First-principles data

YFe4Al8 [I4/mmm] was studied in r²SCAN, where its highest mode slope equals 5.3 cm-1/GPa, its highest mode Gruneisen parameter equals 1.62, its least Gruneisen parameter of modes from 50 cm-1 equals 0.9 and its bulk modulus equals 117 GPa.
half-Heusler NiSbTm was studied in r²SCAN, where its highest mode slope equals 3.6 cm-1/GPa, its highest mode Gruneisen parameter equals 2.09, its least Gruneisen parameter of modes from 50 cm-1 equals 1.7 and its bulk modulus equals 104 GPa.
BaCo(SO4)2 [P-1] was studied in r²SCAN+U, where its highest mode slope equals 2.9 cm-1/GPa, its highest mode Gruneisen parameter equals 0.11, its least Gruneisen parameter of modes from 50 cm-1 equals 0.07 and its bulk modulus equals 45 GPa.
Within r²SCAN, kotulskite (PdTe) [P6_3/mmc, #194] is found to have a highest mode slope of 4.3 cm-1/GPa, a highest mode Gruneisen parameter of 2.70, a least Gruneisen parameter of modes from 50 cm-1 of 2.4 and a bulk modulus of 105 GPa.
InNTi2 MAX phase was studied in r²SCAN, where its highest mode slope equals 5.0 cm-1/GPa, its highest mode Gruneisen parameter equals 1.31, its least Gruneisen parameter of modes from 50 cm-1 equals 1.0 and its bulk modulus equals 151 GPa.
Within r²SCAN, C14 MgZn2 is found to have a highest mode slope of 6.8 cm-1/GPa, a highest mode Gruneisen parameter of 1.92, a least Gruneisen parameter of modes from 50 cm-1 of 1.0 and a bulk modulus of 75 GPa. Experimentally, it has a bulk modulus of 60.2 GPa (single crystal, Hill average of measured single-crystal elastic constants).
Within r²SCAN, hexagonal CrO8Pt3 [P6_3mc, #186] is found to have a highest mode slope of 3.0 cm-1/GPa, a highest mode Gruneisen parameter of 0.64, a least Gruneisen parameter of modes from 50 cm-1 of -0.21 and a bulk modulus of 136 GPa.
Within r²SCAN, L10 NiPt [P4/mmm, #123] is found to have a highest mode slope of 2.7 cm-1/GPa, a highest mode Gruneisen parameter of 2.68, a least Gruneisen parameter of modes from 50 cm-1 of 2.64 and a bulk modulus of 232 GPa.